formula; symmetry; case; functional; remark; result; experimental value
MnAg8; I4/mmm; -; PBEsol; not the ground state; "density of states within about 0.2 eV of the Fermi level 0.381 states/eV per atom; spin polarisation near the Fermi level -29.89 %; shear modulus (Hill average) 33.34 GPa; Young's modulus (Hill average) 91.39 GPa; elastic constant C11 174.8 GPa; elastic constant C12 70.86 GPa"; -
Pt2Mo-type VNi2; Immm; -; AM05; -; "density of states within about 0.2 eV of the Fermi level 0.868 states/eV per atom; mean Fermi velocity 3.453 10⁵ m/s"; -
WPt; Pmma; on the lattice of TaPt; r2SCAN; -; "density of states within about 0.2 eV of the Fermi level 0.644 states/eV per atom; mean Fermi velocity 4.021 10⁵ m/s; Drude plasma energy (mean over directions) 4.968 eV; resistivity times mean free path, ρλ (mean over directions) 10.71 10⁻¹⁶ Ω m²"; -
Ca2AuMg; P4/mmm; -; PBEsol; -; "density of states within about 0.2 eV of the Fermi level 0.795 states/eV per atom; mean Fermi velocity 4.849 10⁵ m/s; shear modulus (Hill average) 18.14 GPa; Young's modulus (Hill average) 47.03 GPa; elastic constant C11 62.12 GPa; elastic constant C12 17.94 GPa"; -
Pt2Cu2Al; I4/mmm; -; HSE06; -; density of states within about 0.2 eV of the Fermi level 0.152 states/eV per atom; -
TaRhIr2; P4/mmm; -; LDA; -; "density of states within about 0.2 eV of the Fermi level 0.407 states/eV per atom; mean Fermi velocity 6.010 10⁵ m/s"; -
BaAgZn2Ga; Imm2; -; r2SCAN; -; density of states within about 0.2 eV of the Fermi level 0.425 states/eV per atom; -
Ta4Nb3; P6/mmm; -3.6% biaxial strain in the (0001) plane; r2SCAN-L; -; "density of states within about 0.2 eV of the Fermi level 0.825 states/eV per atom; energy relative to the unstrained cell 54.10 meV/atom; mean in-plane stress, positive in tension -14.30 GPa"; -
HfTiRuZn; I4/mmm; -; HISS; -; "density of states within about 0.2 eV of the Fermi level 0.208 states/eV per atom; shear modulus (Hill average) 95.52 GPa; Young's modulus (Hill average) 241.5 GPa; elastic constant C11 325.8 GPa; elastic constant C12 98.46 GPa; elastic constant C13 119.9 GPa"; -
TaVMoRu; P4mm; +0.5% equibiaxial strain in (100); HSE06; -; "density of states within about 0.2 eV of the Fermi level 0.249 states/eV per atom; mean Fermi velocity 4.669 10⁵ m/s; energy relative to the unstrained cell 1.282 meV/atom; mean in-plane stress, positive in tension 2.749 GPa"; -
CuAl2-type AgIn2; -; -3% equibiaxial strain in (001); LDA; -; density of states within about 0.2 eV of the Fermi level 0.387 states/eV per atom; -
D022-Mn3Ga; I4/mmm; -; LDA; -; "density of states within about 0.2 eV of the Fermi level 1.091 states/eV per atom; mean Fermi velocity 2.484 10⁵ m/s; spin polarisation near the Fermi level -28.19 %; largest spin moment on one atom 1.929 μB"; ordered moment = 2 μB (powder, for Mn, neutron diffraction)